## Bi2RuFeO6 (R-3m)
PBEsol results
formation energy: -1.03 eV/atom

## UB2C (R-3m)
MACE-MPA-0 (machine-learned potential) results
formation energy: -0.43 eV/atom

## PdFeCaSi2 (I-4m2)
PET-OMat-S (machine-learned potential) results
formation energy: -0.60 eV/atom

## stibnite Sb2S3 (Pnma), -1.5% uniaxial strain along [001]
sX-LDA results
calculated Eg (direct): 1.546 eV
observed: unstrained Sb2S3 (Pnma): smallest direct gap = 1.72 eV (single crystal, direct, optical absorption)

## Zn9Se8 (Fm-3m)
SevenNet-l3i5 (machine-learned potential) results
isotropic aggregate VP: 2.675 km s⁻¹
shear sound speed (polycrystalline): 1.364 km s⁻¹
elastic-constant Debye temperature TD: 158.1 K

## HgZnCdMgTe4 (Pmm2), +2% strain along [010], no Poisson relaxation
mBJ results
hole eff. mass (directional harmonic avg.): 0.338 m_0

## α-CaF2, +0.5% uniaxial strain parallel to [111]
HSE06 results
lattice parameter a: 5.471 angstrom
mass per unit volume: 3.167 g cm⁻³
mean distance to the closest neighbouring atom: 2.366 angstrom
min. Ca–1NN distance: 2.366 angstrom
longest center-to-vertex distance in the Ca coordination polyhedron: 2.377 angstrom
average transverse strain: -0.162 %
observed: unstrained CaF2 (Fm-3m): a = 5.45 Å; unstrained CaF2 (cubic, Fm-3m): density = 3.18 g/cm³ (293 K)

## NiPdCo2Fe4 (P4mm), external pressure of 4 GPa
PBEsol results
calculated band-gap energy: 0.00 eV

## Al3PdSr (I4mm)
PET-OMat-S (machine-learned potential) results
incompressibility: 67 GPa

## TaScO4 (Cmmm), +2% uniaxial strain parallel to [010]
SevenNet-0 (machine-learned potential) results
E_strain: 3.173 meV atom⁻¹
uniaxial stress (tension positive): 4.011 GPa

## HfSc5N5 (C2/m)
WC results
calculated band-gap energy: 0.00 eV

## orthorhombic perovskite TiCaO3
HSE06 results
calculated band-gap energy: 3.97 eV
observed: band gap = 3.3 eV (powder, diffuse reflectance)

## Pt3Ta (Pm-3m)
MS2 results
formation energy: -0.56 eV/atom

## CO2 (R-3c), external pressure of 3 GPa
r²SCAN+D3(BJ) results
volume: 11.7 Å³ per atom
observed: CO2 (Pa-3) at ambient pressure: volume = 14.82 Å³/atom (150 K, diffraction)

## TiRu4Ta3 (I4/mmm)
r²SCAN results
volume: 15.4 Å³ per atom

## Cu2N2C2SO (Pm)
HSE06+D3(BJ) results
me*: 0.96 m_0